DFT results

Compound; Symmetry; System; lab value; Method; Mean atomic volume [Å³ per atom]
Cd₄SeTe₃; P3m1, no. 156; +2% biaxial strain in the (0001) plane; -; bond-order (force field); 33.1
α-tungsten trioxide; P4/ncc, no. 130; -; volume = 13.74 Å³/atom (diffraction); PET-OMAD-S (machine-learned potential); 13.7
CuAu-ordered InGaSb₂; -; -; -; SCAN; 31.6
Sm₃FeGaS₇; P6₃, no. 173; -; volume = 21.08 Å³/atom (293 K, diffraction); GGA-PBE; 21.4
zinc blende silicon carbide; -; -; volume = 10.35 Å³/atom (diffraction); Tersoff (force field); 10.1
In₄Ga₃As₇; R3m, no. 160; -1% biaxial strain in the (0001) plane; -; SevenNet-l3i5+D3(BJ) (machine-learned potential); 25.8
HfZrTi₂S₈; C222, no. 21; -; -; GGA-PBEsol; 20.9
Cd₄S₂SeTe; Pm, no. 6; at 1 GPa; -; PET-OMAD-S (machine-learned potential); 27.3
KLiZrS₃; Cmcm, no. 63; -; -; GGA-PBE; 22.5
Cr₂S₃ (chromium(III) sulfide); R3̄, no. 148; +1.6% uniaxial strain along [0001]; -; CHGNet 0.3.0 (machine-learned potential); 17.6
WMo₂; P3̄m1, no. 164; -; -; DFT-LDA; 15.1
pyrite-type platinum diantimonide; -; +1% biaxial strain in the (001) plane; unstrained PtSb2 (Pa-3): volume = 22.28 Å³/atom (diffraction); r2SCAN meta-GGA; 23.3
Li3Sb; P4/mmm; -; Li3Sb (Fm-3m): volume = 17.75 Å³/atom (diffraction); GGA-PBEsol; 17.9
CoPd; P3m1, no. 156; -0.75% uniaxial strain along [1-100]; -; EAM (force field); 13.1
YAl₂GaN₄; I4/mmm, no. 139; -; -; GGA-PBEsol; 10.5
PbAl2HfO6; P4/mmm; at 6 GPa; -; PET-OMat-S+D3(BJ) (machine-learned potential); 9.9